m-ZrO2 / DFT (PBEsol) / θD from elastic constants 577.0 K
ordered AlTe0.5S0.5 (space group Fmmm), at 3 GPa / DFT (PBEsol) / volume 21.6 Å3/atom
ordered In0.8Ga0.2P (space group Imm2), -3.6% uniaxial strain along [001] / DFT (LDA) / computed minimum direct band gap 0.625 eV [measured: unstrained In0.8Ga0.2P (alloy, F-43m): band gap 1.54 eV (single crystal, 300 K, direct, absorption)]
InGaS2, sheet, +1% biaxial strain in its plane / WC (remark: doubtful) / orientationally averaged effective hole mass (harmonic average) 3.015 m_e
Mn2Y2BaO7 (space group I4/mmm) / DFT (r2SCAN) / max. atomic spin moment ms 3.780 μB
Ta2Si3C2Ge3 (space group R3m) / DFT (PBE) / density 7.078 g/cm3 / ⟨dNN⟩ 2.192 Å / length of lattice vector a 3.205 Å / lattice constant c 54.44 Å / avg. 1NN shell distance (Ta site) 2.425 Å
Cu2S (space group Pn-3m), -3% biaxial strain in the (001) plane / DFT (PBEsol) / volume 19.4 Å3/atom [measured: unstrained Cu2S (P43212): volume 15.02 Å³/atom (diffraction)]
ZnLi2 (space group P6/mmm) / DFT (r2SCAN) / volume 15.2 Å3/atom
CuRuTa2 (space group P4mm) / PET-OMat-S (machine-learned potential) / E_form -0.10 eV per atom
SiSn (space group P3m1) / GFN1-xTB (tight binding) / C44 17.57 GPa / Poisson's ratio from the Hill-averaged bulk and shear moduli 0.369 / empirically predicted hardness HV 2.762 GPa / speed of sound (longitudinal, polycrystalline) 4.459 km s⁻¹ / transverse acoustic velocity vT in polycrystalline form 2.030 km s⁻¹ / θD from elastic constants 225.8 K
W3GeSi5 (space group Imm2) / DFT (PBE) / length of lattice vector a 3.251 Å / b 9.762 Å / lattice constant c 7.937 Å / density 10.08 g/cm3 / ⟨dNN⟩ 2.607 Å / shortest center-to-vertex distance in the Ge coordination polyhedron 2.652 Å
Ge2CO2, 2D sheet, -1.5% biaxial strain in its plane / PBE+D3(BJ) / electron affinity (EA) 5.73 eV
WS2 (space group P63/mmc), +2.4% biaxial strain in the (0001) plane / DFT (LDA) / orientationally averaged effective hole mass (harmonic average) 0.559 m_e [measured: WS2 (single-layer 2H, P63/mmc): hole mass 0.45 m_e (monolayer, doped, 85 K, ARPES)]
ordered Al0.5Ga0.5P (space group P-4m2), -1.5% uniaxial strain along [110] / PET-OMAD-S (machine-learned potential) / lowest ω_opt(Γ) (< 0 if imaginary) 108.5 cm⁻¹
AuBi4 (space group Ccce) / LDA (VWN) (remark: doubtful) / DOS within ~0.2 eV of EF 0.376 states/eV per atom
Nb2TaHfSi4 (space group Pmmm), at 10 GPa / DFT (PBE) / computed electronic band gap 0.00 eV
Bi3SbSe6, 2D sheet, +2% uniaxial strain in its plane, at right angles to a shortest lattice vector, other dimensions held / DFT (PBEsol) / computed minimum direct band gap 0.967 eV
GaP (space group F-43m), on the lattice of GaAs / MACE-MPA-0 (machine-learned potential) / speed of sound (longitudinal, polycrystalline) 5.061 km s⁻¹ / transverse acoustic velocity vT in polycrystalline form 3.199 km s⁻¹ / θD from elastic constants 365.2 K [measured: unstrained GaP (F-43m): longitudinal speed of sound 6.32 km/s (298 K), transverse speed of sound 3.75 km/s; unstrained GaP (zincblende, F-43m): Debye temperature 460 K (300 K)]
TaNbO5 (space group Pm), -2.25% uniaxial strain along [100], other dimensions held / PBE0 / computed electronic band gap 3.79 eV
NaFeBr4 (space group P4/mmm) / DFT (r2SCAN) (remark: doubtful) / computed electronic band gap 0.86 eV
NbLaBa2O6 (space group Fm-3m), on the lattice of Ba2YNbO6 / PET-OMat-S (machine-learned potential) / bulk modulus B 167 GPa
hcp Ti, +2.4% biaxial strain in the (0001) plane / GFN1-xTB (tight binding) / E_strain 18.16 meV atom⁻¹ / average in-plane stress (tensile positive) 5.593 GPa
K2Se (space group Fm-3m), on the lattice of K2Te / DFT (PBE) (remark: doubtful) / orientationally averaged effective hole mass (harmonic average) 3.350 m_e
ordered Mg0.5Zn0.5Cl2 (space group P2/m) / MACE-MPA-0+D3(BJ) (machine-learned potential) / volume 21.9 Å3/atom
Sc2TaNbRu4Si4 (space group Pm), +3.38% shear strain between [001] and [100] / DFT (PBE) / DOS within ~0.4 eV of EF 0.571 states/eV per atom / E_strain 4.552 meV atom⁻¹ / σ_shear 2.774 GPa
IrScSi3 (space group I4mm), +4.5% uniaxial strain along [110] / DFT (PBEsol) / computed electronic band gap 0.00 eV
ordered Si0.5Ge2.5P4 (space group Pm) / PET-OMat-S (machine-learned potential) / volume 23.3 Å3/atom
MoTiS4 (space group P-6m2) / GFN1-xTB (tight binding) (remark: doubtful: it relaxed to a cell whose proportions differ from the given one's by over 8%) / bulk modulus B 54 GPa
MoGeHf (space group I4mm) / DFT (PBEsol) / E_form -0.34 eV per atom
Sr2HfRuO6 (space group P4/mmm) / DFT (r2SCAN) (remark: doubtful) / DOS within ~0.2 eV of EF 0.199 states/eV per atom / degree of spin polarisation around EF -88.34 % / max. atomic spin moment ms 1.192 μB
ordered CsBr0.5I0.5 (space group P4/mmm), -0.5% biaxial strain in the (001) plane / DFT (PBE) / length of lattice vector a 4.500 Å / lattice constant c 9.082 Å / density 4.267 g/cm3 / ⟨dNN⟩ 3.878 Å / shortest center-to-vertex distance in the Br coordination polyhedron 3.846 Å / longest Br bond length in the first coordination shell 3.846 Å
NaLaTi2O6 (space group P4/mmm) / GW (G0W0@PBEsol) / computed electronic band gap 3.56 eV